Calculated properties

crystal & space group & case & experimental value & theory & remark & result \\
\hline
Sn6In2CuAu & C2 & - & - & DFT (PBEsol) & doubtful & near-Fermi-level density of states (DOS, window half-width ≈ 0.2 eV) 0.405 states/eV per atom \\
SnHfGeSiSe8 & P2 & - & - & DFT (PBEsol) & - & calculated VBM–CBM gap 0.00 eV \\
NiIrGeSi & Pmn21 & - & - & DFT (PBEsol) & - & V/N 13.8 Å³/atom \\
Ni3Li4O3F4 & I4/mmm & - & - & PBE+U & - & ΔHf -2.33 eV/atom \\
CoTe2 & P-3m1 & - & CoTe2 (Pnnm): formation enthalpy -19.5 kcal/mol (measured at 603-723 K, corrected to 298 K with estimated heat capacity change, emf cell) & rev-vdW-DF2 & - & ΔHf -0.22 eV/atom \\
Ta2WMoS8 & Cm & +1.5% shear strain between [010] and [100] & - & PBE+D3(BJ) & - & near-Fermi-level density of states (DOS, window half-width ≈ 0.4 eV) 0.413 states/eV per atom; E_strained − E_unstrained 0.221 meV per atom; shear component of the stress tensor 0.257 GPa \\
Ni12Fe3Mn & P4/mmm & -1.6% biaxial strain in the (001) plane & - & DFT (PBEsol) & - & length of lattice vector a 3.440 Å; c 14.22 Å; volumetric mass density 9.150 g cm⁻³; average nearest-neighbour interatomic distance 2.432 Å; min. Ni–1NN distance 2.432 Å; maximum distance from Ni to its first-shell neighbors 2.497 Å \\
ordered Si3.5Ge1.5C2 & R3m & -1.5% biaxial strain in the (0001) plane & - & DFT (PBE) & - & V/N 13.9 Å³/atom \\
ordered Ga0.5Al0.5As & P3m1 & -1.5% biaxial strain in the (0001) plane & - & DFT (PBEsol) & - & length of lattice vector a 3.951 Å; c 19.94 Å; volumetric mass density 4.556 g cm⁻³; average nearest-neighbour interatomic distance 2.437 Å; min. As–1NN distance 2.433 Å; maximum distance from As to its first-shell neighbors 2.467 Å \\
GeSi2O6 & C2 & - & - & DFT-LDA & - & effective mass of electrons 0.53 mₑ \\
Sc4YN5 & R-3m & -0.5% uniaxial strain along [0001] & - & DFT (PBEsol) & - & ⟨ε⊥⟩ 0.099 % \\
ZrTi3NbN5 & I4mm & - & - & DFT-LDA & doubtful: it includes the strain energy of another functional's geometry & ΔHf -1.98 eV/atom \\
RuO2 & P42/mnm & +1% uniaxial strain along [001] & unstrained RuO2 (rutile, P42/mnm): band gap 0 eV (metallic, no gap) & DFT (PBE) & - & calculated VBM–CBM gap 0.00 eV \\
W3NbS7Se & Cm & +2% uniaxial strain along [100], other dimensions held & - & GFN1-xTB (tight binding) & - & calculated VBM–CBM gap 0.00 eV \\
O3Br & - & sheet & - & revPBE+D3(BJ) & - & valence band maximum below the vacuum level 8.12 eV \\
MgCdSn2O4 & Amm2 & - & - & DFT (PBE) & - & ΔHf -1.40 eV/atom \\
NbLi2AsO6 & R-3 & - & - & DFT (PBE) & - & B0 157 GPa \\
HfTiNb2N4 & P2/m & - & - & PET-OMat-S (machine-learned potential) & - & minimum optical phonon frequency ω_min at the Γ point (imaginary modes negative) -187.0 cm-1 \\
zinc-blende CuCl & - & +1.5% uniaxial strain along [110] & - & PET-OMAD-S+D3(BJ) (machine-learned potential) & - & E_strained − E_unstrained 0.219 meV per atom; uniaxial stress (+ tensile, − compressive) 0.296 GPa \\
PbBr2 & - & 2D sheet & - & DFT (PBE) & without LO-TO splitting & highest-frequency Γ mode without LO–TO splitting 134 cm-1 \\
rock-salt LiCl & Fm-3m & at 3 GPa & LiCl (rock salt, Fm-3m) at ambient pressure: band gap 9.4 eV (mostly low-temperature values) & GW (G₀W₀@PBE) & - & calculated VBM–CBM gap 9.53 eV \\
ordered BaTe0.25Se0.75 & Pm-3m & - & - & DFT (PBE) & - & static relative permittivity 15.4 \\
FeAu3 & Pm-3m & - & - & DFT (PBE) & not the ground state & V/N 17.1 Å³/atom \\
InAgOTe & P3m1 & - & - & DFT (PBE) & - & ΔHf -0.41 eV/atom \\
CuO & P42/mnm & - & CuO (monoclinic tenorite, C2/c): highest zone-centre phonon 633.5 cm⁻¹ (powder, in situ Raman) & BLYP & without LO-TO splitting & highest-frequency Γ mode without LO–TO splitting 486 cm-1 \\
TiScH4 & R-3m & - & - & DFT-LDA & doubtful: it includes the strain energy of another functional's geometry & ΔHf -0.77 eV/atom \\
Sr2ZrSnO6 & P4/mmm & - & - & r2SCAN meta-GGA & - & ΔHf -3.05 eV/atom \\
Sn2CuPt & P-3m1 & +0.8% biaxial strain in the (0001) plane & - & DFT (PBEsol) & doubtful & E_strained − E_unstrained 1.096 meV per atom \\
Ge2Sc2S2Te3 & Cm & - & - & HSE06 hybrid DFT & - & calculated minimum direct energy gap 1.310 eV \\
ZrCuLiS3 & Cmcm & - & - & PET-OMat-S (machine-learned potential) & - & ΔHf -1.19 eV/atom \\
ordered CuSnAs0.25P0.75 & P-43m & - & - & r2SCAN meta-GGA & - & V/N 20.9 Å³/atom \\
In3CuAg2Au9 & P3m1 & at 8 GPa & - & rev-vdW-DF2 & - & near-Fermi-level density of states (DOS, window half-width ≈ 0.4 eV) 0.310 states/eV per atom \\